orthorhombic SnPb$_{3}$C$_{2}$Ge$_{2}$ (Pmm2, No. 25), (001) in-plane biaxial strain of +0.8% by DFT-LDA → DOS within ~0.2 eV of E$_{F}$ 0.265 states/eV per atom
tetragonal PbB$_{2}$S$_{4}$ (I422, No. 97) by PET-OMAD-S (machine-learned potential) → bulk modulus 52 GPa
rhombohedral Mg$_{2}$CdHg$_{4}$S$_{7}$ (R3m, No. 160), (0001) in-plane biaxial strain of +0.5% by DFT (PBEsol) → energy relative to the unstrained structure 0.375 meV atom⁻¹, average of the two in-plane principal stresses (tension taken as positive) 0.491 GPa
hexagonal digallium trisulfide (P6$_{1}$, No. 169) by MACE-MPA-0 (machine-learned potential) → cell volume per atom 23 Å^3/atom [lab value: Ga2S3 (Cc): volume 21.34 Å³/atom (294 K, diffraction)]
orthorhombic AuAgO$_{2}$ (Pmna, No. 53) by r2SCAN meta-GGA → cell volume per atom 15 Å^3/atom
tetragonal LiO (dilithium peroxide) (P4$_{2}$/mnm, No. 136) by TASK → computed E$_{g}$ (direct) 5.186 eV [lab value: LiO (P63/mmc): optical gap 3.0 eV (powder, 295 K, UV/Vis diffuse reflectance)]
orthorhombic Cs$_{4}$Cu$_{3}$Ag (Pmm2, No. 25), (001) in-plane biaxial strain of +1% by DFT (PBEsol) → computed electronic band gap 0.0 eV
Al3BN3P (P3m1), on the lattice of Ga3BN3P by HSE06 hybrid DFT → computed E$_{g}$ (direct) 2.019 eV